BaRu2GeAs (I4mm, no. 107) / DFT-PBEsol / computed bandgap energy: 0.00 eV
GeSiCSn (Cc, no. 9), at 10 GPa / DFT-HSE06 / computed bandgap energy: 0.39 eV
ZrTiCu (P4/nmm, no. 129) / r2SCAN-L / computed bandgap energy: 0.00 eV
hcp Pt / rSCAN / computed bandgap energy: 0.00 eV [expt.: Pt (Fm-3m): band gap = 0 eV (a metal, no gap)]
LaZrNO2 (I212121, no. 24) / MGGAC / computed bandgap energy: 2.84 eV [expt.: LaZrNO2 (Pnma): band gap = 2.8 eV]
In4Sb3P (Cm, no. 8), [001] axis strained uniaxially by +2% / DFT-HSE06 / computed bandgap energy: 0.00 eV
BaSi4O9 (C2), on the lattice of PbSi4O9 / DFT-PBEsol / computed bandgap energy: 4.84 eV
Sc2InN3 (I4/mmm, no. 139), under biaxial strain of +1.5% in the (001) plane / DFT-HSE06 / computed bandgap energy: 1.66 eV
Zr4CoCu (Cmmm, no. 65) / DFT-PBEsol / computed bandgap energy: 0.00 eV
Ti6RuTe2 (P-62m, no. 189) / DFT-HSE06 / computed bandgap energy: 0.00 eV
Cd5ZnTe3SSe2 (Cm, no. 8) / HISS+SOC / computed bandgap energy: 1.47 eV
C40 TaGe2, +2.25% shear deformation between [0001] and [1-100] / DFT-HSE06 / computed bandgap energy: 0.00 eV [expt.: unstrained TaGe2 (C40, P6222): band gap = 0 eV (a metal, no gap)]
MgS (P42/mnm), +2% biaxial strain in the (110) plane, other dimensions held / PBEsol+D3 / computed bandgap energy: 2.98 eV
Ti3HfCu2 (P4/mmm, no. 123) / PBEsol+DMFT / computed bandgap energy: 0.00 eV
LiLuPtSn (F-43m, no. 216) / DFT-r2SCAN / computed bandgap energy: 0.84 eV
hexagonal Sb2Te / HSE06+D3(BJ) / computed bandgap energy: 0.00 eV